DFT results

| Compound | Space group | System | Functional | Remark | Result | experiment |
|---|---|---|---|---|---|---|
| Mn$_{5}$B$_{2}$ | C2/c | ε_[010] = +3%, uniaxial | DFT-PBEsol | - | net magnetic moment 0.24 μB/atom | - |
| ZnSnAs2 | Pmm2 | - | r2SCAN0 | - | theoretical band gap 1.35 eV | ZnSnAs2 (high-temperature): band gap 0.7 eV (298 K, approximate) |
| InGeTe3 | R-3 | -4.5% biaxial strain in the (0001) plane | HSE06+D3 | - | theoretical smallest direct gap 0.670 eV; energy relative to the unstrained cell 43.52 meV/atom; mean in-plane stress, positive in tension -5.047 GPa | - |
| Pb$_{3}$TaTi$_{2}$O$_{9}$ | P$\bar{3}$m1 | - | MVS | - | density of states within about 0.4 eV of the Fermi level 0.241 states/eV per atom | - |
| Sc$_{2}$SiSe | R$\bar{3}$m | ε_[11$\bar{2}$0] = +1.5%, uniaxial | DFT-PBEsol | - | density of states within about 0.2 eV of the Fermi level 0.271 states/eV per atom; mean Fermi velocity 4.828 10⁵ m/s; energy relative to the unstrained cell 1.081 meV/atom; uniaxial stress, positive in tension 1.238 GPa | - |
| LaEuAg$_{2}$Cu$_{2}$Ge$_{4}$ | C222 | - | DFT-r2SCAN | - | lowest optical phonon at the zone centre (negative if imaginary) 56.98 cm⁻¹ | - |
| C$_{4}$H$_{4}$TlI$_{3}$N$_{2}$ | P$\bar{1}$ | P = 2 GPa | HSEsol | doubtful | hole mass (harmonic mean over directions) 3.278 m_e | - |
| YPdGeSi | Cmcm | (010) in-plane biaxial strain of +1.5% | WC | - | theoretical band gap 0.00 eV | - |
| cubic perovskite strontium titanate | - | +1.5% [001]/[110] shear strain | DFT (LDA) | doubtful | hole mass (harmonic mean over directions) 1.099 m_e | - |
| ordered Sr$_{0.25}$Ca$_{0.75}$Po | Pm$\bar{3}$m | (110) in-plane biaxial strain of +1.5% | DFT-HSE06 | - | volume 37.0 Å³/atom | - |
| Rb$_{2}$NaTa$_{3}$O$_{9}$ | P$\bar{3}$m1 | - | MACE-MPA-0 (machine-learned potential) | - | lowest optical phonon at the zone centre (negative if imaginary) -87.69 cm⁻¹ | - |
| NbAu | P4/mmm | (001) in-plane biaxial strain of -1% | HISS | - | density of states within about 0.2 eV of the Fermi level 0.532 states/eV per atom; mean Fermi velocity 7.282 10⁵ m/s; mean in-plane stress, positive in tension -3.484 GPa | - |
| Ti$_{5}$Cr$_{3}$C$_{2}$N$_{2}$ | C2 | in the Ti$_{5}$Mo$_{3}$C$_{2}$N$_{2}$ lattice | PBEsol+DMFT | - | largest lasting moment of a d shell in the paramagnet 1.497 μB; largest instantaneous moment of a d shell 2.515 μB; mass enhancement of the quasiparticles 2.126 | - |
| Ba2GaO3Br | P4/nmm | at 3 GPa | DFT-HSE06 | - | theoretical smallest direct gap 3.666 eV; hole mass (harmonic mean over directions) 2.023 m_e | - |
| BeIn$_{5}$O$_{8}$ | F$\bar{4}$3m | - | DFT-HSE06 | doubtful: it includes the strain energy of another functional's geometry | formation energy -1.56 eV/atom | - |
| FePtSe$_{4}$ | P2$_{1}$/c | in the FeNiSe$_{4}$ lattice | DFT-r2SCAN | - | bulk modulus 147 GPa | - |
| La2Te2S | R-3m | +3% biaxial strain in the (0001) plane, other dimensions held | HSE06+D3 | - | mean electron effective mass 0.68 m_e | - |
| Co$_{3}$Pd$_{4}$Ni | Pmm2 | ε_[010] = +1%, uniaxial | HSE12s | - | density of states within about 0.2 eV of the Fermi level 0.335 states/eV per atom; spin polarisation near the Fermi level -38.31 %; largest spin moment on one atom 2.661 μB | - |
| HfZr2NbSe8 | I4/mmm | - | mBEEF | doubtful: it includes the strain energy of another functional's geometry | formation energy -0.82 eV/atom | - |
| iridium | - | (110) in-plane biaxial strain of -1.5% | GFN1-xTB (tight binding) | - | volume 14.9 Å³/atom | unstrained Ir (Fm-3m): volume 14.15 Å³/atom (diffraction) |
| Ga2Al4P5As | P3m1 | - | DFT-PBEsol | - | mean electron effective mass 0.34 m_e | - |
| CaPdGa | P2$_{1}$/c | (100) in-plane biaxial strain of +1% | DFT-PBEsol | - | density of states within about 0.4 eV of the Fermi level 0.416 states/eV per atom; energy relative to the unstrained cell 1.040 meV/atom; mean in-plane stress, positive in tension 0.803 GPa | - |
| Rb2Ag2HfTe4 | C2/m | - | DFT-HSE06 | doubtful: it includes the strain energy of another functional's geometry | formation energy -0.84 eV/atom | - |
| Mg$_{4}$RhCd$_{2}$Ag | R$\bar{3}$m | - | SevenNet-0 (machine-learned potential) | without LO-TO splitting | highest zone-center phonon frequency 231 cm-1 | - |
| LiNCO | Pm | - | r2SCAN50 | - | onset of strong absorption (10 per μm) 9.218 eV; reflectance at 589 nm 5.959 %; refractive index at 589 nm 1.646; extinction coefficient at 589 nm 0.000; refractive index at 193 nm 1.815; extinction coefficient at 193 nm 0.000 | - |
| W$_{2}$N$_{3}$I$_{3}$ | Pm | - | r2SCAN-L | doubtful | density of states within about 0.2 eV of the Fermi level 0.459 states/eV per atom | - |
| C5H6N2O5 | P-1 | +1.2% biaxial strain in the (001) plane | HSE06+D3(BJ) | - | theoretical smallest direct gap 3.739 eV; hole mass (harmonic mean over directions) 2.065 m_e | - |
| Cu$_{2}$ZnGeTe$_{4}$ | Ama2 | - | DFT-HSE06 | doubtful: it includes the strain energy of another functional's geometry | formation energy -0.22 eV/atom | - |
| NiPtTe$_{10}$ | C2/m | +2% (001) biaxial strain, out-of-plane dimension fixed | SevenNet-l3i5 (machine-learned potential) | - | energy relative to the unstrained cell 4.707 meV/atom; mean in-plane stress, positive in tension 1.194 GPa | - |
| H$_{4}$FeO$_{2}$Br$_{2}$ | C2/m | up-up-down-down spin configuration | DFT-HSE06 | doubtful: the run may have ended in a false, metastable or unconverged electronic or spin state | largest spin moment on one atom 3.642 μB | - |
| Hf$_{3}$Ni$_{3}$Ge$_{2}$Si | P$\bar{6}$2m | (10$\bar{1}$0) in-plane biaxial strain of +3.6% | SevenNet-0 (machine-learned potential) | - | energy relative to the unstrained cell 21.55 meV/atom; mean in-plane stress, positive in tension 6.357 GPa | - |
| Ag$_{5}$Al$_{2}$ | P$\bar{1}$ | - | DFT-r2SCAN | - | theoretical band gap 0.00 eV | - |